Compound; Space group; Case; Functional; Volume [Å³/atom]; experimental value
YAgCuSn intermetallic; F-43m, #216; -; optPBE-vdW; 20.4; -
C22H14N2; P2_1/c, #14; at 1 GPa; HSE06+D3(BJ); 8.6; C22H14N2 (P21/c) at ambient pressure: volume = 9.59 Å³/atom (293 K, diffraction)
Al6GaP4As3; R3m, #160; +1.6% biaxial strain in the (0001) plane; PBEsol; 22.0; -
Ir7Co intermetallic; Fm-3m, #225; -; HSE06; 13.9; -